Calculated properties

Within MS-PBEl, VGeO₄ [I4̄, tetragonal] (-3% uniaxial strain along [001]) is found to have a magnetic moment of 0.17 Bohr magnetons per atom.
Within HSE06, Ni₇Al [I4/mmm, tetragonal] (-1.5% biaxial strain in the (100) plane) is found to have a magnetic moment of 0.61 Bohr magnetons per atom.
WVTe₄ [R3m, rhombohedral] was studied in HSE06, where its magnetic moment equals 0.17 Bohr magnetons per atom.
FeAl [Imma] was studied in r2SCAN+SOC, where its magnetic moment equals 1.09 Bohr magnetons per atom.
Within PBEsol+SOC, MnGaGe [P4/nmm] (+2.25% shear strain between [110] and [001]) is found to have a magnetic moment of 0.74 Bohr magnetons per atom. As measured, unstrained MnGaGe (Cu2Sb type, P4/nmm) has a saturation moment per atom of 0.553 μB.
BaCuF₄ [P4/mbm, tetragonal] was studied in PBEsol, where its magnetic moment equals 0.17 Bohr magnetons per atom.
Within PBEsol, RbFeSe₂ [C2/c, monoclinic] (+0.8% biaxial strain in the (010) plane) is found to have a magnetic moment of 0.00 Bohr magnetons per atom.
Within LDA, CaMn2P2 [P-3m1] (+1.5% uniaxial strain along [0001], other dimensions held) is found to have a magnetic moment of 0.83 Bohr magnetons per atom.
LiMgPdSn-type VFeCoSi was studied in PBEsol, where its magnetic moment equals 0.48 Bohr magnetons per atom. When VFeCoSi (alloy, Fm-3m) is measured, the saturation moment per atom is 0.525 μB (film, 10 K, saturation magnetisation).
Mn₂C [Pnnm, orthorhombic] was studied in HSE06 (remark: doubtful), where its magnetic moment equals 2.01 Bohr magnetons per atom.
Within r2SCAN+D3(BJ)-ATM, Rh₂Cu₃ [I4/mmm, tetragonal] (at 16 GPa) (remark: doubtful) is found to have a magnetic moment of 0.30 Bohr magnetons per atom.
Within r2SCAN+rVV10, Fr₂Mn₂BrCl₅ [Amm2, orthorhombic] (+2.4% uniaxial strain along [100]) (remark: not the ground state) is found to have a magnetic moment of 1.00 Bohr magnetons per atom.
Within HSE06, hcp Co [P6₃/mmc, hexagonal] (+3% shear strain between [1-100] and [0001]) (remark: doubtful: it relaxed to a cell whose proportions differ from the given one's by over 8%) is found to have a magnetic moment of 2.14 Bohr magnetons per atom. Measurements on unstrained Co (P63/mmc) find a saturation moment per atom of 1.716 μB (extrapolated to 0 K).
Within r2SCAN, SrMn2As2 [I4/mmm] (at 0.5 GPa) is found to have a magnetic moment of 0.00 Bohr magnetons per atom.
RuCoPbO₆ [P312, trigonal] was studied in v2-sregTM, where its magnetic moment equals 0.13 Bohr magnetons per atom.
TiMnIrNi [Pmmm, orthorhombic] was studied in r2SCAN (remark: not the ground state), where its magnetic moment equals 0.95 Bohr magnetons per atom.